Calculated properties

MnFeAl (P4/nmm) | DFT (r2SCAN) | crystallographic density D<sub>x</sub>: 5.70 g cm⁻³ | energy above the convex hull of competing phases: 45 meV atom⁻¹ | cohesive energy E<sub>c</sub>: 4.02 eV/atom | total density of states (TDOS) at E<sub>F</sub>: 0.50 per eV per atom
DyFeO<sub>3</sub> orthoferrite | harmonic phonons in HSE06 (as a correction to r2SCAN's, with PBEsol+U's Born charges) | average vibrational frequency calculated with the HSE06 hybrid functional: 330 cm-1 | vibrational zero-point energy (ZPE) with the HSE06 hybrid functional: 61.3 meV atom⁻¹ | HSE06 frequency of the lowest cell-doubling zone-boundary mode (imaginary modes shown as negative): 67 cm-1 | maximum phonon frequency (HSE06): 669 cm-1 | ⟨F⟩_Fe (HSE06): 251.2 N/m
Mg<sub>2</sub>Cd<sub>3</sub>Se<sub>5</sub> (Cmc2<sub>1</sub>) | DFT (r2SCAN) | computed electronic band gap: 1.9 eV
1:2 ordered perovskite Ba<sub>3</sub>ZnTa<sub>2</sub>O<sub>9</sub> | r2SCAN+rVV10 | magnetic moment: 0.0 Bohr magnetons per atom
spinel Lu<sub>2</sub>CdS<sub>4</sub> | hybrid DFT (HSE06) | mean atomic volume: 24 Å³ per atom; vs experiment: volume = 23.41 Å³/atom (diffraction)
Zr<sub>5</sub>N<sub>6</sub> (C2/m) | DFT (r2SCAN) | crystallographic density D<sub>x</sub>: 6.33 g cm⁻³ | energy above the convex hull of competing phases: 28 meV atom⁻¹ | cohesive energy E<sub>c</sub>: 7.03 eV/atom | total density of states (TDOS) at E<sub>F</sub>: 0.25 per eV per atom
Ca4GdSe5 (No. 139) | DFT (r2SCAN) (remark: without scattering by electrons or spins; metallic, and in good metals electrons carry most of the heat; the lattice part leaves out scattering by electrons, so may be too high) | r2SCAN phonon thermal conductivity in the a direction at 300 K from Boltzmann transport theory: 13.78 W/m-K | κ<sub>L</sub> along b at 300 K (r2SCAN, phonon BTE): 13.78 W/m-K | lattice thermal conductivity along the c axis at 300 K (BTE, r2SCAN): 7.05 W/m-K | average lattice thermal conductivity κ<sub>L</sub> at 300 K without isotope scattering (Boltzmann transport equation, r2SCAN): 12.43 W/m-K | lattice thermal conductivity along the most conductive direction at 300 K (BTE, r2SCAN): 13.78 W/m-K
zinc blende BP (F-43m), (331)-oriented surface | DFT (r2SCAN) (remark: may be polar) | surface energy σ: 2.4 J m-2
half-Heusler ScPtSb (F-43m), temperature: 300, mass of: Sc, mass: 12.0 | Boltzmann equation in r2SCAN, with Sc's mass set to 12 | directionally averaged κ<sub>L</sub> at 300 K from the r2SCAN phonon BTE with one element's mass altered: 15.12 W/m-K | r2SCAN Boltzmann-transport lattice thermal conductivity κ<sub>l</sub> along the best-conducting direction at 300 K after mass substitution on one element: 15.12 W/m-K | smallest principal component of the lattice thermal conductivity tensor at 300 K from the Boltzmann transport equation with r²SCAN and a modified mass for one element: 15.12 W/m-K | κ<sub>lat</sub> anisotropy ratio (max/min) at 300 K from the r2SCAN phonon BTE with mass substitution on a single element: 1.00 | r2SCAN BTE isotope-pure κ<sub>ph</sub> at T = 300 K, averaged over directions, with one element assigned a different mass: 15.32 W/m-K | mean relative phonon linewidth at 300 K (BTE, r2SCAN, one element's mass changed): 0.36 %
Lu<sub>4</sub>SiSe<sub>3</sub> (I4/mmm) | DFT (r2SCAN) | magnetic moment: 0.0 Bohr magnetons per atom
Mg<sub>2</sub>IrAl (F-43m), (111)-oriented surface | DFT (r2SCAN) | surface energy σ: 1.0 J m-2
HfZr5C4 (C2/m) | Eliashberg theory (on r2SCAN's linear response, with PBEsol's spin-orbit correction) | Sommerfeld coefficient γ (r2SCAN, SOC-corrected where applicable): 10.06 mJ/(mol K²) | anisotropic Eliashberg T<sub>c</sub> (r2SCAN, with any spin-orbit correction): 0.0 K | λ<sub>ep</sub>: 0.26 | isotropic Eliashberg T<sub>c</sub>: 0.0 K | electron–phonon coupling constant times mean square phonon energy (r2SCAN, including any spin–orbit correction): 398 meV² | α²F-weighted log-average phonon energy from r2SCAN, including any correction for SOC: 27.3 meV
Al2SbSe4 (P4/nnc) | strained cells' levels (r2SCAN, without spin-orbit coupling) | deformation potential constant E<sub>1</sub> for electrons: 1.0 eV
Zr<sub>5</sub>As<sub>2</sub>Te<sub>4</sub> (C2/m) | DFT (r2SCAN) | compression modulus: 75 GPa
Ca<sub>4</sub>Te<sub>3</sub>Se (P-4m2) | r2SCAN+rVV10 | crystallographic density D<sub>x</sub>: 3.56 g cm⁻³ | energy above the convex hull of competing phases: 302 meV atom⁻¹ | cohesive energy E<sub>c</sub>: 4.11 eV/atom
Li2SrSiTe4 (No. 121) | r2SCAN's bands fitted to HSE06's (with spin-orbit coupling) | electronic band gap used (HSE06 hybrid functional, spin-orbit effects included): 1.24 eV
Cd2SnGeP4 (I-4) | DFT (r2SCAN) | crystallographic density D<sub>x</sub>: 4.68 g cm⁻³ | energy above the convex hull of competing phases: 4 meV atom⁻¹ | cohesive energy E<sub>c</sub>: 3.02 eV/atom
PbFCl-type SmOCl | DFT (r2SCAN) | crystallographic density D<sub>x</sub>: 6.26 g cm⁻³ | energy above the convex hull of competing phases: -171 meV atom⁻¹
Bi<sub>3</sub>(TeO<sub>6</sub>)(BO<sub>3</sub>) (P6<sub>3</sub>) | hybrid DFT (HSE06) | computed electronic band gap: 4.1 eV
Cs<sub>2</sub>Li<sub>2</sub>GeO<sub>4</sub> (P-1) | DFT (r2SCAN) | shear modulus of elasticity: 20 GPa | elastic modulus (E): 52 GPa
La3Co4Si4 (I-43m) | DFT (r2SCAN) | magnetic moment: 0.0 Bohr magnetons per atom
B20 MnSi, (110)-oriented surface | DFT (r2SCAN) | electron work function: 4.9 eV
tetragonal BiOCl (P4/nmm) | G0W0@r2SCAN (with r2SCAN's spin-orbit coupling added) | smallest direct bandgap in single-shot GW (G₀W₀) with spin–orbit effects: 3.95 eV | computed difference between the direct and fundamental band gaps (G0W0+SOC): 0.28 eV
CeMn2Si2 (No. 139) | DFT (r2SCAN) (remark: the magnetic order is undecided) | largest site-resolved magnetic moment: 3.44 μB | magnetic polarization J: 0.14 T | absolute spin polarisation at the Fermi level: 21 % | magnetic energy difference ΔE = E<sub>other</sub> − E<sub>FM</sub> (lowest-energy other order): -98 meV per magnetic atom